At the r2SCAN level, Fe2Co4InPb (R-3m, rhombohedral) shows a magnetic moment per atom of 1.40 μ_B/atom.
According to PBE, NiPd (P-3m1, trigonal) (under uniaxial strain of -1.5% in the [11-20] direction, other dimensions fixed) has a magnetic moment per atom of 0.46 μ_B/atom.
At the r2SCAN level, Sr4Sc2Ni2O9 (Fmmm, orthorhombic) shows a magnetic moment per atom of 0.00 μ_B/atom.
At the LAK level, TiCo2Al (P4/mmm, tetragonal) (under biaxial strain of +2% in the (001) plane) (remark: doubtful) shows a magnetic moment per atom of 0.28 μ_B/atom. Experiment gives unstrained TiCo2Al (L2_1, Fm-3m) a saturation moment per atom of 0.175 μB.
According to HSE06, MnFeAuAl (F-43m) has a magnetic moment per atom of 1.37 μ_B/atom.
At the PBE level, TaWCrN3 (P-6, hexagonal) shows a magnetic moment per atom of 0.35 μ_B/atom.
According to HSE06, Bi2CoAlO6 (Pmm2) (remark: not the ground state) has a magnetic moment per atom of 0.40 μ_B/atom.
According to RPBE, hexagonal FeGe (P6/mmm) has a magnetic moment per atom of 0.66 μ_B/atom. In the lab, FeGe (P213) shows a net moment of 0.5 μB/atom (on a bulk sample).
At the PBEsol level, AlTiO3 (P3m1, trigonal) (at p = 4.5 GPa) shows a magnetic moment per atom of 0.20 μ_B/atom.
According to PBE, iron monosilicide (P6_3/mmc, hexagonal) (starting model isostructural with NiAs) (remark: doubtful) has a magnetic moment per atom of 0.28 μ_B/atom. As measured, FeSi (phase not stated) has a saturation moment per atom of 0.1 μB (5 K, disordered alloy, per Fe atom, magnetisation measurements).
According to WC, MnCoAgSn (F-43m) (+0.8% uniaxial strain along [111]) has a magnetic moment per atom of 1.05 μ_B/atom.
According to PBEsol, sodium nickelate (Cmcm, orthorhombic) (opposite spins on successive (110) layers) has a magnetic moment per atom of 0.00 μ_B/atom.
At the PBE level, MoVTe4 (P-6m2) shows a magnetic moment per atom of 0.15 μ_B/atom.
At the PBEsol level, R-manganese dioxide shows a magnetic moment per atom of 0.00 μ_B/atom.
According to PBE, silver ferrite (Cmcm, orthorhombic) (+2% axial strain in the [100] direction) has a magnetic moment per atom of 0.00 μ_B/atom.
At the PBE level, NiAs-type chromium(II) selenide (under +1.8% shear between [1-100] and [0001]) (remark: not the ground state) shows a magnetic moment per atom of 1.90 μ_B/atom.
According to PBE, CoFe2Pt (P4/mmm, tetragonal) (remark: not the ground state) has a magnetic moment per atom of 0.00 μ_B/atom.
At the HSE06 level, CdMnSeTe (Cm, monoclinic) (under uniaxial strain of +1.5% in the [100] direction, other dimensions fixed) shows a magnetic moment per atom of 0.00 μ_B/atom.
According to LDA, a sheet of VSnS2Se2 (remark: doubtful) has a magnetic moment per atom of 0.04 μ_B/atom.
At the vdW-DF level, sodium manganese dioxide (P-1, triclinic) (+0.5% axial strain in the [001] direction) shows a magnetic moment per atom of 0.00 μ_B/atom.
At the PBE level, BaNi5As3 (Cmcm, orthorhombic) shows a magnetic moment per atom of 0.00 μ_B/atom.
According to PBEsol, Mn2CoNi (Pmmm, orthorhombic) has a magnetic moment per atom of 0.00 μ_B/atom.
According to r2SCAN, K2CrF5 (C2/m, monoclinic) has a magnetic moment per atom of 0.00 μ_B/atom.
According to PBEsol, HfVO4 (P-421m) (-2% biaxial strain in the (001) plane) has a magnetic moment per atom of 0.17 μ_B/atom.